Calculated properties

Crystal, Symmetry, Case, Functional, Remark, Result, experiment
K4ZnAsP, R3m, -, DFT-r2SCAN, -, average volume per atom 35.3 A^3/atom, -
Al4GaP5, I-4, with the lattice vectors of Al4GaAs5, DFT-r2SCAN, -, single-crystal elastic constant C13 30.01 GPa; single-crystal elastic constant C33 103.6 GPa; single-crystal elastic constant C44 58.86 GPa; Poisson's ratio (Voigt–Reuss–Hill average) 0.156; longitudinal wave speed cL in a polycrystal 7.027 km s⁻¹; vt (polycrystal) 4.488 km s⁻¹, -
FePt3Zn2, P4/mmm, -, SOGGA, -, magnetic moment 0.60 μB per atom, -
TiNi2Si3, R3m, 4.5 GPa, PET-OMAD-S (machine-learned potential), -, average volume per atom 13.2 A^3/atom, -
Pb3P2O8, C2/m, -, r2SCAN+rVV10, -, formation enthalpy -2.16 eV per atom, "Pb3P2O8 (C2/c): formation enthalpy = -620.3 kcal/mol (single crystal, 298 K)"
MoFe4Au, F-43m, (001) plane strained biaxially by -1%, DFT-PBEsol, doubtful, average volume per atom 12.1 A^3/atom, -
Mn2RhSe4, C2/m, spins up-up-down, vdW-DF-cx, -, highest spin moment of any atom 2.932 μ_B; energy relative to the solution from a ferromagnetic initial guess 12.23 meV per Mn atom, -
Co2PdGeSi2, P4/mmm, at 12 GPa, DFT-r2SCAN, -, density of electronic states g(E) within roughly 0.2 eV on either side of the Fermi level 0.356 states/eV per atom; spin polarization P close to the Fermi level -12.19 %; highest spin moment of any atom 0.708 μ_B, -
Ti4IrRh3As4, P-43m, with the lattice vectors of Hf4IrRh3As4, DFT-r2SCAN, -, conduction-band effective mass 0.69 m₀, -
ZrVI6, P-31m, -, mTASK, -, magnetic moment 0.38 μB per atom, -
MgCdHg2Se4, P3m1, (0001) plane strained biaxially by -1%, DFT-HSE06, -, calculated direct band gap 0.577 eV, -
SnSbSe, Pnna, -, r2SCAN+rVV10, -, formation enthalpy -0.20 eV per atom, -
VFeCoAu, Pmmm, -, PBEsol+SOC, doubtful, density of electronic states g(E) within roughly 0.2 eV on either side of the Fermi level 0.795 states/eV per atom; highest spin moment of any atom 1.764 μ_B; maximum absolute m_orb over all atomic sites 0.031 μ_B, -
Al3NbMo4, P4/mmm, -, mBEEF, -, density of electronic states g(E) within roughly 0.2 eV on either side of the Fermi level 0.618 states/eV per atom, -
α-AgGaO2, R-3m, -, DFT-r2SCAN, -, compression modulus 160 GPa, "bulk modulus = 172 GPa (delafossite, powder, high-pressure X-ray diffraction)"
Na2InBiI6, R3, (0001) plane strained biaxially by -0.5%, CHGNet 0.3.0 (machine-learned potential), -, strain energy 0.046 meV atom⁻¹; average in-plane stress (tensile positive) -0.033 GPa, -
PbHgS2, P21/m, -, DFT (LDA), -, conduction-band effective mass 0.15 m₀, -
Rb2LiCrI6, P-3m1, (0001) plane strained biaxially by -2.25%, AM05+U+SOC, -, highest spin moment of any atom 3.368 μ_B; maximum absolute m_orb over all atomic sites 0.080 μ_B, -
cubic perovskite thallium manganese fluoride, -, uniaxial [001] strain of -1%, DFT-PBEsol, -, "highest spin moment of any atom 4.475 μ_B; magnetocrystalline anisotropy energy (positive for an easy axis) 0.001 meV atom⁻¹; magneto-crystalline anisotropy energy (MAE) per volume (positive values favour an easy axis) 0.010 MJ/m³; μ_orb of the most magnetic element -0.001 μ_B; strain energy 0.508 meV atom⁻¹; uniaxial stress (+ tensile, − compressive) -0.872 GPa", "unstrained TlMnF3 (cubic perovskite, Pm-3m): ordered moment = 4.9 μB (for Mn, 4.2 K, neutron diffraction)"
Ca2MnBiO6, C2/m, uniaxial [010] strain of -1.6%, DFT-PBEsol, -, magnetic moment 0.27 μB per atom, -
GeSi8C, R3m, -, DFT-r2SCAN, -, formation enthalpy 0.20 eV per atom, -
Cd2InSbO6, R3, uniaxial [0001] strain of +2.25%, sX-LDA, -, calculated band-gap energy 2.15 eV, -
HfSe3, P21/m, -1% biaxial strain in the (001) plane, rev-vdW-DF2, -, reflectivity at 589 nm 33.45 %; n(589 nm) 3.075; Im(ñ) at 589 nm 1.370; n(193 nm) 1.843; Im(ñ) at 193 nm 2.277, -
Cs2NaTiCl6, Fm-3m, 3 GPa, PET-OMat-S (machine-learned potential), -, average volume per atom 26.3 A^3/atom, -
Ga3Al2P2Sb3, I-4m2, -, MACE-MPA-0 (machine-learned potential), -, average volume per atom 25.8 A^3/atom, -
stannite Cu2HgSiTe4, I-42m, -, GW (G₀W₀@r2SCAN), -, calculated band-gap energy 0.66 eV, -
ZrNb2C2, Immm, -, DFT-r2SCAN, -, calculated band-gap energy 0.00 eV, -
MgV5O12, C2, -, r2SCAN+D3(BJ)-ATM, doubtful: the gap is so narrow that the bands may be crossed or inverted, calculated band-gap energy 0.12 eV, -
MnIr3Al2, P-3m1, -, PET-OMat-S (machine-learned potential), -, single-crystal elastic constant C44 98.97 GPa; Poisson's ratio (Voigt–Reuss–Hill average) 0.289; longitudinal wave speed cL in a polycrystal 5.177 km s⁻¹; vt (polycrystal) 2.818 km s⁻¹; ΘD (elastic) 389.5 K, -
Hf2TiPd2Ni2Sb4, Pm, at 8 GPa, BLYP, -, density of electronic states g(E) within roughly 0.4 eV on either side of the Fermi level 0.391 states/eV per atom, -
MgB2GeO6, R-3, -, TASK, -, median optical excitation energy 14.68 eV, -
SnHg3S4, Pmm2, -, SevenNet-0 (machine-learned potential), -, VRH shear modulus G 2.81 GPa; Hill Young's modulus EH 8.26 GPa; highest zone-center phonon frequency of the computed cell 249.0 cm⁻¹; ΔE relative to the I-42m configuration 1.688 meV atom⁻¹; Poisson's ratio (Voigt–Reuss–Hill average) 0.468; longitudinal wave speed cL in a polycrystal 2.774 km s⁻¹, -